{"formula": "monoclinic Ni3Cd2Sn", "sg": "Cm", "xc": "DFT-r2SCAN", "net moment [μB per atom]": 0.0}
{"formula": "orthorhombic CaMg5MnO8", "sg": "Immm", "xc": "DFT-HSE06", "net moment [μB per atom]": 0.0}
{"formula": "CuPt2Te2", "sg": "R-3m", "xc": "DFT-r2SCAN", "net moment [μB per atom]": 0.0}
{"formula": "KYZrO4", "sg": "Pbcm", "xc": "DFT-r2SCAN", "net moment [μB per atom]": 0.0}
{"formula": "cubic K3Ca12Bi4Se3Br9", "sg": "Pm-3n", "xc": "DFT-r2SCAN", "net moment [μB per atom]": 0.0}
{"formula": "D019 WIr3", "sg": "P63/mmc", "xc": "DFT-r2SCAN", "net moment [μB per atom]": 0.0}
{"formula": "2H-CuFeO2", "xc": "DFT-r2SCAN", "net moment [μB per atom]": 0.0, "measured": "CuFeO2 (delafossite, rhombohedral, R-3m): saturation moment per atom 1.25 μB (powder, in a saturating field, 8 K, pulsed-field magnetization)"}
{"formula": "cubic Cu3TaSe2S2", "sg": "F-43m", "xc": "DFT-r2SCAN", "net moment [μB per atom]": 0.0}
{"formula": "AgBiS2", "sg": "Pnma", "xc": "DFT-r2SCAN", "net moment [μB per atom]": 0.0}
{"formula": "cubic AsTe", "sg": "Fm-3m", "xc": "r2SCAN+rVV10", "net moment [μB per atom]": 0.0}
{"formula": "orthorhombic RbCuThSeS2", "sg": "Cmcm", "xc": "DFT-r2SCAN", "net moment [μB per atom]": 0.0}
{"formula": "orthorhombic TiO(NO3)2", "sg": "Cmc21", "xc": "r2SCAN+U+rVV10", "net moment [μB per atom]": 0.0}
{"formula": "tetragonal Ba4CaGa2Bi", "sg": "I4/mcm", "xc": "DFT-r2SCAN", "net moment [μB per atom]": 0.1}
{"formula": "orthorhombic NaZn2AlO4", "sg": "Pmn21", "xc": "DFT-HSE06", "net moment [μB per atom]": 0.0}
{"formula": "Bh CoPt", "sg": "P-6m2", "xc": "DFT-r2SCAN", "net moment [μB per atom]": 1.2, "measured": "CoPt (P4/mmm): net moment 1.2 μB/atom"}
{"formula": "PtV26N27", "sg": "P-6m2", "xc": "DFT-r2SCAN", "net moment [μB per atom]": 0.0}
{"formula": "tetragonal CdAs2", "sg": "I4122", "xc": "HSEsol", "net moment [μB per atom]": 0.0}
{"formula": "trigonal GaAl5O9", "sg": "P-3", "xc": "DFT-r2SCAN", "net moment [μB per atom]": 0.0}
{"formula": "CsTi3O5", "sg": "Cmcm", "xc": "DFT-r2SCAN", "net moment [μB per atom]": 0.0}
{"formula": "hexagonal Sr3AgAsTe2", "sg": "P63/mmc", "xc": "r2SCAN+rVV10", "net moment [μB per atom]": 0.0}
{"formula": "tetragonal KInGe4Se8S2", "sg": "I-4", "xc": "r2SCAN+rVV10", "net moment [μB per atom]": 0.0}
{"formula": "trigonal Ni2GeTc2TeO14", "sg": "P-31c", "xc": "r2SCAN+U+rVV10", "net moment [μB per atom]": 0.0}
{"formula": "Cd14TiSe16", "sg": "P-42m", "xc": "r2SCAN+rVV10", "net moment [μB per atom]": 0.0}
{"formula": "β-Zn(OH)Cl", "xc": "DFT-r2SCAN", "net moment [μB per atom]": 0.0}
{"formula": "LiNbO3-type MgSnO3", "xc": "r2SCAN+rVV10", "net moment [μB per atom]": 0.0}
{"formula": "hexagonal Mg2TiO3", "sg": "P-6m2", "xc": "r2SCANh", "net moment [μB per atom]": 0.0}
{"formula": "Y2Co2O7", "sg": "Fd-3m", "xc": "DFT-r2SCAN", "net moment [μB per atom]": 0.0}
{"formula": "rhombohedral Ca2Bi12Se21", "sg": "R-3", "xc": "r2SCAN+rVV10", "net moment [μB per atom]": 0.0}
{"formula": "monoclinic Li2Si2O5", "sg": "P2/c", "xc": "DFT-r2SCAN", "net moment [μB per atom]": 0.0}
{"formula": "rhombohedral SmGaO3", "sg": "R-3c", "xc": "DFT-r2SCAN", "remark": "4f moments left out", "net moment [μB per atom]": 0.0}
{"formula": "SrRu3O6", "sg": "C2/m", "xc": "DFT-r2SCAN", "remark": "the magnetic order is undecided", "net moment [μB per atom]": 0.4}
{"formula": "triclinic KSe4S5", "sg": "P-1", "xc": "r2SCAN+rVV10", "net moment [μB per atom]": 0.0}